Simulation summary

ZrTaC2 in R-3m, -1.2% uniaxial strain along [0001] by PW91 → density of states within about 0.2 eV of the Fermi energy 0.278 states/eV per atom, ⟨vF⟩ 7.262 10⁵ m/s
MnCo2Pd in Pmm2, on the lattice of MnCo2Ni by PBEsol → density of states within about 0.2 eV of the Fermi energy 1.431 states/eV per atom, ⟨vF⟩ 1.874 10⁵ m/s, spin polarization near EF 25.88 %, largest on-site spin moment 1.848 μB
KMgLaH6 in P3m1, #156 by PBEsol (remark: doubtful) → CBM effective mass 0.82 mₑ
IrNiGeSi in Pm by PBE → E_form -0.45 eV/atom
MnFe2Co2Ni7 in P-4m2, #115 by MS2 → total magnetic moment per atom 1.41 μB/atom
ordered Sn0.5Ge0.5S1.5Se0.5 in P1, #1, +1.5% (001) biaxial strain by rSCAN → energy relative to the unstrained structure 0.385 meV/atom, ⟨σ∥⟩ (tension positive) 0.170 GPa
InGa3O6 in Cm by HSE06@PBE → calculated band gap 3.22 eV [observed: In0.5Ga1.5O3 (alloy, monoclinic beta-Ga2O3 type (dominant), C2/m): band gap 4.55 eV (film)]
ThCu2 in P6/mmm, #191 by PET-OMat-S (machine-learned potential) → lowest optical-branch frequency at the BZ center (negative for an imaginary mode) 118.7 1/cm
ordered Mg0.5Cd0.5GeO3 in R3, #146 by vdW-DF → calculated band gap 2.34 eV
ordered W0.5Mo0.5S2 in P-6m2, #187, +2% (0001) biaxial strain by PBE+D3(BJ) → energy relative to the unstrained structure 11.96 meV/atom, ⟨σ∥⟩ (tension positive) 5.506 GPa
Zn4S3O in P3m1, #156, +2% (0001) biaxial strain by PBEsol → relative change in the (0001) interplanar spacing -1.469 %
PdPtAsI in P3m1, #156 by SevenNet-0 (machine-learned potential) → E_form -0.21 eV/atom